PBE gives Hf3TiNb2N6 (C2/m, #12) a formation energy of -1.5 eV per atom.

PBEsol+U gives a neutral vacant Y site in yttrium vanadate (I4_1/amd, #141) (36-atom cell) a net spin moment of the cell of 3 μB and a largest spin moment on one atom of 0.355 μB.

PBEsol gives a neutral vacant Se site in GeSnSSe (R3m, #160) (28-atom cell) a mean outward shift of the defect site's first shell of neighbours of -0.009 Å and a largest shift of a host atom of 0.436 Å.

PET-OMat-S (machine-learned potential) gives Rh2CuAl (Pmm2, #25) a volume of 14 Å³ per atom.

PBE predicts that Ni2GeSi(010) (Pmn2_1, #31) (5.3 Å film) has a mean distance to the nearest neighbour of 2.346 Å, a distance between the film's outermost nuclei of 4.567 Å and a shortest distance between two atoms of 2.287 Å.

PBEsol predicts that the (11-20) surface of In2GaAs2Sb (P3m1) (6.5 Å film) has an ionization potential of 4.8 eV.

r²SCAN gives Ga incorporated on the Al sublattice (next to 1 As and 3 P) in Al2PAs (Cm, #8) (under -3.6% of biaxial strain in the (11-20) plane ({110} on the underlying cubic axes), 1 in 18) (remark: doubtful: it includes the strain energy of another functional's geometry) a substitution energy of 0.5 eV.

r²SCAN gives a neutral vacant Cd site (site 1 of 2) in MgCd2Zn3O6 (Cm, #8) (36-atom cell) a net spin moment of the cell of 2 μB and a largest spin moment on one atom of 0.372 μB.

r2SCAN+SOC predicts that NbWCN (P3m1, #156) (remark: doubtful: it includes the strain energy of another functional's geometry) has a formation energy of -0.7 eV per atom.

PBEsol gives rhombohedral lithium metaniobate(11-20) (R3c, #161) (7.7 Å film) a mean distance to the nearest neighbour of 1.875 Å, a distance between the film's outermost nuclei of 7.932 Å and a shortest distance between two atoms of 1.756 Å.

PBEsol predicts that a neutral vacant Ca site in anhydrite (anhydrous calcium sulfate) (48-atom cell, from the pure elements) has a formation energy of 11.1 eV.

PBEsol gives Ge2SiN4 (P2_1/m, #11) a volume of 12 Å³ per atom.

r2SCAN+SOC gives Bi substituting for Nb in TaNbN (P3m1) (1 in 9) a density of states within about 0.4 eV of the Fermi level of 0.459 states/eV per atom.

PBE gives the (010) surface of Zn2SO (Cm) (5.2 Å film) an ionization potential of 6.2 eV.

PBEsol predicts that a sheet of Al4TaNb3Te16 has a work function of 4.9 eV.

rSCAN predicts that a two-dimensional structure of tantalum disulphide (R-3m, #166) (1 layer) has a work function of 5.2 eV. Experimentally, TaS2 (P63/mmc) has a work function of 5.6 eV.

PBEsol predicts that ThNi2 (Fd-3m, #227) has a density of states within about 0.4 eV of the Fermi level of 0.996 states/eV per atom.

SCAN predicts that monoclinic zirconium oxide(001) (10.4 Å film) has an electron affinity of 3.4 eV. Measurements on ZrO2 (phase not stated) find an electron affinity of 2.07 eV.

PBEsol gives AuCu(100) (Pmmn, #59) (5.6 Å film) a density of states within about 0.2 eV of the Fermi level of 0.280 states/eV per atom.

LDA predicts that C incorporated on the N sublattice (site 1 of 4) in Ga3AlN4 (P3m1, #156) (1 in 16) (remark: doubtful) has a net spin moment of the cell of 0.315 μB and a largest spin moment on one atom of 0.094 μB.

PBEsol gives CoAl7 (P2/m, #10) (remark: without LO-TO splitting) a highest zone-center phonon frequency of 409 cm⁻¹.

PBEsol gives alpha-thorium(IV) silicate(110) (5.0 Å film) a surface energy of 1.1 J/m².

SevenNet-l3i5 (machine-learned potential) gives Th2CeO6 (Immm, #71) a formation energy of -3.7 eV per atom.

PBEsol predicts that a neutral Ti-on-Nb antisite in NbTi3Si4 (Pmmm, #47) (under +1% of biaxial strain in the (001) plane (on the ordered crystal's own axes), 32-atom cell, from the pure elements) has a formation energy of -0.3 eV.

PBEsol predicts that a neutral P-on-As antisite (next to 1 Al and 3 Ga) in GaAl4P3As2 (Cm, #8) (30-atom cell, from the pure elements) has a formation energy of -0.2 eV.

r2SCAN+D3(BJ) predicts that the (11-20) surface of NaSnN (P63mc) (6.6 Å film) has a theoretical smallest direct gap of 0.926 eV.

rev-vdW-DF2 predicts that a sheet of PbBr2 (Cmce) (2 layers) has an electron affinity of 4.5 eV.

r²SCAN gives Cd3TeSSe (Cm, #8) a mean electron effective mass of 0.11 electron masses.

PBEsol predicts that CsKAgBiI2Br4 (I-4m2, #119) has a volume of 37 Å³ per atom.

revPBE+D3(BJ) predicts that La2GaAlO6(100) (I4/m, #87) (8.1 Å film) has an ionization potential of 6.0 eV.

PBEsol predicts that Li4Al3GaO8 (P1, #1) has a formation energy of -2.6 eV per atom.

PET-OMat-S (machine-learned potential) gives sodium cobalt oxide(010) (Pmmn, #59) (4.3 Å film) a surface energy of 0.3 J/m².